formula  symmetry  case  experiment  theory  remark  volume [Å³ per atom]
CO2  #119  -  CO2 (Pa-3): volume = 14.82 Å³/atom (150 K, diffraction)  DFT (PBE)  -  8.2
rammelsbergite (NiAs2)  #58  -0.8% isotropic strain within the (001) plane  unstrained NiAs2 (Pnnm): volume = 16.29 Å³/atom (diffraction)  DFT (PBEsol)  -  15.9
rock-salt AlAs  #225  +3% isotropic strain within the (001) plane  unstrained AlAs (F-43m): volume = 22.67 Å³/atom (diffraction)  DFT (PBEsol)  -  19.0
Fe3SSe2  P63/mmc  -  -  DFT (PBE)  doubtful  17.7
Nb3WO8  #71  at p = 10 GPa  -  DFT (PBEsol)  -  11.1
V2WTiO8  #6  -  -  DFT (PBE)  -  10.7
PtNiS2  #47  +1.5% isotropic strain within the (001) plane  -  SevenNet-l3i5 (machine-learned potential)  -  17.8
MoRe3S4Te4  #160  +1.5% isotropic strain within the (0001) plane  -  DFT (PBE)  -  22.5
Gd2Mo2O7  #227  [001] axis strained uniaxially by +1%  -  DFT (PBEsol)  -  12.4
Na3WN3  #9  +1% isotropic strain within the (010) plane  unstrained Na3WN3 (Cc): volume = 15.37 Å³/atom (293 K, diffraction)  DFT (PBE)  -  15.9
δ-NiIn  #221  -  -  DFT (PBE)  -  15.7
MnCoS  #216  -  -  PET-OMat-S (machine-learned potential)  -  13.5